Calculated properties

A 2D form of GeSb2Se4 (R3m, No. 160) (1 layer) was studied in r2SCAN meta-GGA, where its theoretical energy band gap equals 0.27 eV. Within r2SCAN+D3(BJ), bismuth(III) telluride (R-3m, No. 166) is found to have a theoretical energy band gap of 0.46 eV. Measurements on Bi2Te3 (R-3m) find a band gap of 0.13 eV (tetradymite-type, 300 K). Within PBEsol+D3(BJ), the (10-10) surface of InGaAlAs3 (P63mc) (10.6 Å film) is found to have a theoretical energy band gap of 0.82 eV. Within HSE06 hybrid DFT, a (100) slab of Mg5S4Te (I-4m2, No. 119) (6.2 Å film) is found to have a theoretical energy band gap of 2.69 eV. A 2D form of SnPtSSe3 (Pm, No. 6) (1 layer) was studied in DFT-LDA, where its theoretical energy band gap equals 0.67 eV. A sheet of Mo2SeTe3 (P21/m) (2 layers) was studied in HSEsol, where its theoretical energy band gap equals 1.33 eV. Within DFT (PBEsol), a (001) slab of B20 ruthenium monosilicide (21.3 Å film) is found to have a theoretical energy band gap of 0.00 eV. As measured, bulk RuSi (P213) has a band gap of 0.31 eV (activated resistivity). Within HSE06+D3(BJ)-ATM, a 2D form of GaTeCl (Pnnm, No. 58) (2 layers) is found to have a theoretical energy band gap of 3.17 eV. Within PBE0@PBE, a 2D form of BiSbTe3 (P21/m, No. 11) (2 layers) is found to have a theoretical energy band gap of 1.20 eV. Within GLLB-SC, a (11-20) slab of Cd2HgS2Se (P3m1, No. 156) (6.4 Å film) is found to have a theoretical energy band gap of 2.47 eV. Within HSE06@PBE, a (11-20) slab of BAlNP (R3m, No. 160) (9.5 Å film) is found to have a theoretical energy band gap of 1.86 eV. Within revPBE, a (110) slab of TiPtSi (F-43m, No. 216) (4.2 Å film) is found to have a theoretical energy band gap of 0.00 eV. A 2D form of romarchite (stannous oxide) (2 layers) was studied in optB88-vdW, where its theoretical energy band gap equals 1.65 eV. In the lab, SnO (P4/nmm) shows an optical gap of 4.2 eV (nanostructure, 1 layer, electron energy-loss onset). The (11-20) surface of AlB2-type NbB2 (P6/mmm) (9.3 Å film) was studied in DFT-LDA, where its theoretical energy band gap equals 0.00 eV. In the lab, bulk NbB2 (P6/mmm) shows a band gap of 0 eV (a metal, no gap). HfTiW2O8 (P1, No. 1) was studied in DFT (PBEsol), where its theoretical energy band gap equals 0.00 eV. Within DFT-LDA, a (10-10) slab of Mo3CrN4 (P-3m1, No. 164) (7.4 Å film) (remark: doubtful) is found to have a theoretical energy band gap of 0.00 eV. Within DFT (PBEsol), a (11-20) slab of MgCd2SeTe2 (P3m1, No. 156) (8.9 Å film) is found to have a theoretical energy band gap of 1.74 eV. A (110) slab of chalcopyrite magnesium silicon diphosphide (12.2 Å film) was studied in HSE06@PBE, where its theoretical energy band gap equals 1.90 eV. As measured, bulk MgSiP2 (chalcopyrite, I-42d) has a band gap of 2.34 eV (UV-vis-NIR transmittance). Within PBE0@PBE, a (100) slab of dicesium trisulfide (Cmc21, No. 36) (11.4 Å film) is found to have a theoretical energy band gap of 3.30 eV. Within DFT (PBE), Ti2GaSeS2 (C2) is found to have a theoretical energy band gap of 0.00 eV. A (010) slab of TaNbAsP (Pc, No. 7) (9.6 Å film) was studied in BLYP, where its theoretical energy band gap equals 0.00 eV. Within r2SCAN meta-GGA, a slab cut parallel to the (110) plane of dimagnesium plumbide (about 10 Å thick, with Sn for the outermost Pb) is found to have a theoretical energy band gap of 0.33 eV. A (11-20) slab of CuZn (R-3m, No. 166) (5.3 Å film) was studied in DFT (PBEsol), where its theoretical energy band gap equals 0.00 eV. When bulk CuZn (Pm-3m) is measured, the band gap is 0 eV (metallic, no gap). Within DFT (PBEsol), B2 ZrRu (Pm-3m, No. 221) is found to have a theoretical energy band gap of 0.00 eV. SiGe5N8 (R-3m, No. 166) was studied in HSE06@PBE, where its theoretical energy band gap equals 3.26 eV. Rh2O3 (R-3c) was studied in optB88-vdW, where its theoretical energy band gap equals 0.57 eV. In experiments on it, the band gap is 1.4 eV (I). NaSnN (P63mc, No. 186) was studied in HSE06 hybrid DFT, where its theoretical energy band gap equals 1.82 eV. BiSbO2Br2 (Imma, No. 74) was studied in DFT-LDA, where its theoretical energy band gap equals 1.56 eV. Ge2SeS (Pm, No. 6) was studied in GW (G₀W₀@PBE), where its theoretical energy band gap equals 0.27 eV. In the lab, Ge2SeS (alloy, Pnma) shows a band gap of 1.28 eV (optical absorption). Pb2HfZrO6 (P4/mmm) was studied in DFT (PBE), where its theoretical energy band gap equals 2.36 eV. Within DFT (PBEsol), a (110) slab of Heusler TaRu2Al (Fm-3m, No. 225) (4.3 Å film) is found to have a theoretical energy band gap of 0.00 eV. ScAlO3 (R32) was studied in LAK, where its theoretical energy band gap equals 5.16 eV.